Simulation summary

In2PAs in Pmn21 was studied in PBEsol, where its energy of formation equals -0.20 eV per atom. Within SevenNet-0 (machine-learned potential), PtNi7Ge7Si in Cm (-1.6% biaxial strain in the (001) plane) is found to have an energy relative to the unstrained cell of 1.789 meV/atom and a mean in-plane stress, positive in tension of -1.223 GPa. Within SevenNet-0 (machine-learned potential), rutile SnO2 ((110) plane strained biaxially by -2%) is found to have a lowest optical phonon at the zone centre (negative if imaginary) of 83.84 cm⁻¹. hexagonal BaVS3 was studied in MACE-MPA-0 (machine-learned potential), where its volume equals 22.0 Å³ per atom. When BaVS3 (P63/mmc) is measured, the volume is 21.97 Å³/atom (diffraction). Hf4GaN3 in P63/mmc was studied in PET-OMat-S (machine-learned potential), where its energy of formation equals -1.49 eV per atom. Within r2SCAN, Al in Fm-3m (at a pressure of 16 GPa) is found to have a lattice constant a of 3.821 Å, a density of 3.214 g/cm³, a mean distance to the nearest neighbour of 2.702 Å, a shortest distance from Al to its first shell of neighbours of 2.702 Å, a longest distance from Al to its first shell of neighbours of 2.702 Å and a change in volume of -12.15 %. In experiments on Al (cubic, Fm-3m) at ambient pressure, a = 4.049 Å (300 K). In experiments on Al (fcc, Fm-3m) at ambient pressure, the density is 2.7 g/cm³. Within PBEsol, Mg2TiGeO6 in R3 ((0001) plane strained biaxially by +1.2%) is found to have a lattice constant a of 5.077 Å, a lattice constant c of 13.66 Å, a density of 4.333 g/cm³, a mean distance to the nearest neighbour of 1.914 Å, a shortest distance from Ge to its first shell of neighbours of 1.863 Å and a longest distance from Ge to its first shell of neighbours of 2.000 Å. Within PBE, wurtzite CdSe ((0001) plane strained biaxially by +1.2%) (remark: without LO-TO splitting) is found to have a top optical phonon of 172 cm⁻¹. Within LDA, alpha-Si3N4 is found to have a mean electron mass of 0.69 electron masses. In the lab, Si3N4 (amorphous) shows an electron mass of 0.5 m_e (film, approximate value). Within PBEsol, cesium copper sulfide (Cs3CuS) in P63/mmc is found to have a lowest optical phonon at the zone centre (negative if imaginary) of -39.84 cm⁻¹. Ti3Pd4NiSi8 in Pm was studied in PBE, where its density of states within about 0.4 eV of the Fermi level equals 0.434 states/eV per atom. Sc3HfCu8 intermetallic in R3m was studied in BLYP, where its density of states within about 0.4 eV of the Fermi level equals 0.881 states/eV per atom.